CaPbF4 [P4/mmm]; PET-MAD-S 1.6 (machine-learned potential); G$_{VRH}$: 30.18 GPa; Young's modulus E in the Hill approximation: 80.09 GPa; elastic tensor component C$_{11}$: 112.6 GPa; elastic tensor component C$_{12}$: 58.37 GPa; elastic tensor component C$_{13}$: 53.20 GPa; elastic tensor component C$_{33}$: 141.2 GPa
Sn1 Te1 Zr1 [P4/nmm]; AM05; computed band gap: 0.00 eV
Al1 Ga1 In4 N6 [Cm]; revPBE; ΔE$_{f}$: -0.24 eV atom⁻¹
Fe6CoPd5 [P4/mmm]; MACE-MPA-0 (machine-learned potential); cell volume per atom: 13.6 A^3/atom
rhombohedral LaGaO3 [R-3c], +1.5% uniaxial strain along [0001], other dimensions held; DFT (PBE); ⟨d$_{NN}$⟩: 2.093 Å; shortest La–X distance (X in the first shell): 2.411 Å; d$_{max}$ from La to its first coordination shell: 2.411 Å
Hf3 La4 O12 [R$\bar{3}$]; MACE-MPA-0 (machine-learned potential); incompressibility: 146 GPa
Hf3W3Si2C4 [P3m1], on the lattice of Hf3W3Al2C4; DFT (PBEsol); density of states within about 0.4 eV of the Fermi energy: 0.459 states/eV per atom
lithium iodide [Fm$\bar{3}$m]; DFT (PBE); incompressibility: 19 GPa; vs experimental value: bulk modulus 19.16 GPa (rock salt, single crystal, 295 K, adiabatic, ultrasonic pulse)
tetragonal calcium manganite; DFT (r2SCAN); computed band gap: 1.05 eV; vs experimental value: CaMnO3 (Pnma): optical gap 1.55 eV (at room temperature, from the onset of optical conductivity)
Pt1 Ru1 [R$\bar{3}$m], ε$_{biax}$ = +1% in the (0001) plane; DFT (LDA) (remark: without LO-TO splitting); highest optical phonon frequency at Γ: 223 1/cm
Al3 Co2 Rh1 [P4/mmm]; DFT (PBE); cell volume per atom: 12.3 A^3/atom
O2 Sb1 Se2 V1 [Cmmm]; MACE-MPA-0 (machine-learned potential); cell volume per atom: 18.0 A^3/atom
C1 Ge1 Si2 [P3m1]; DFT (r2SCAN); density of states within about 0.4 eV of the Fermi energy: 0.205 states/eV per atom
Ge6 Ir6 Nb1 [P6/mmm]; DFT (r2SCAN); density of states within about 0.4 eV of the Fermi energy: 0.367 states/eV per atom
Au2 Pb1 [Fd$\bar{3}$m], ε$_{biax}$ = +1.2% in the (110) plane; SCAN; cell volume per atom: 21.3 A^3/atom; vs experimental value: unstrained Au2 Pb1 (Fd-3m): volume 20.75 Å³/atom (diffraction)
La1 Pt3 Zn2 [Cmmm]; revPBE; computed band gap: 0.00 eV